Task: estimate the LDA result for bismuth oxyselenide (I4/mmm, No. 139) (+1% [100] uniaxial strain, lateral dimensions fixed).
Answer: calculated E_gap 0.2 eV

Q: What does HSE06 give for ZrAgGe2 (P4/nmm, No. 129)?
A: The calculated E_gap is 0.0 eV.

Task: estimate the HSE06 result for Ni3In2Au (P6/mmm, No. 191).
Answer: calculated E_gap 0.0 eV

Task: estimate the r²SCAN+SOC result for ReB2-type RuB2 (P63/mmc) (+1% uniaxial strain along [0001]).
Answer: calculated E_gap 0.0 eV
Measurements on unstrained RuB2 (Pmmn) find a band gap of 0 eV (a metal, no gap).

Task: estimate the LDA result for In3AlAs2Sb2 (Pmm2) (+1% uniaxial strain along [010]).
Answer: calculated E_gap 0.0 eV

Task: estimate the MGGAC result for zinc tin arsenide (P-4m2, No. 115).
Answer: calculated E_gap 0.9 eV
In experiments on ZnSnAs2 (chalcopyrite, I-42d), the band gap is 0.73 eV (300 K).

Q: What does HSEsol+SOC give for ScHfAl (P4/nmm, No. 129) (in the ScHfSn lattice)?
A: The calculated E_gap is 0.0 eV.

Task: estimate the HSE06 result for Ac4Se3SBr4 (I-42m, No. 121).
Answer: calculated E_gap 3.5 eV

Task: estimate the HSE06 result for ordered In0.5Ga0.5N (I-42d, No. 122) (+0.5% (001) biaxial strain).
Answer: calculated E_gap 1.5 eV
As measured, In0.5Ga0.5N (alloy, wurtzite, P63mc) has a band gap of 1.75 eV (film, 295 K, optical absorption).

Q: What does M06-2X give for BaSrAuP (F-43m, No. 216)?
A: The calculated E_gap is 2.8 eV.

Task: estimate the HSE06 result for HfAl2Mn3 (P4/mmm, No. 123).
Answer: calculated E_gap 0.0 eV

Task: estimate the r²SCAN-L result for Au2Cu2SnSb (I4mm, No. 107) (+2% biaxial strain in (001), no Poisson relaxation).
Answer: calculated E_gap 0.0 eV